DFT results

Formula	Space group	expt.	Functional	Local spin moment on Fe [Bohr magnetons]
CdCl2-type ferrous chloride	-	ordered moment = 4.4 μB (hexagonal, for Fe, neutron diffraction)	DFT (LDA)	3.37
iron phosphorus trisulfide	C2/m	ordered moment = 4.52 μB (monoclinic layered, single crystal, for Fe, 2 K, single-crystal neutron diffraction)	PBE0	3.57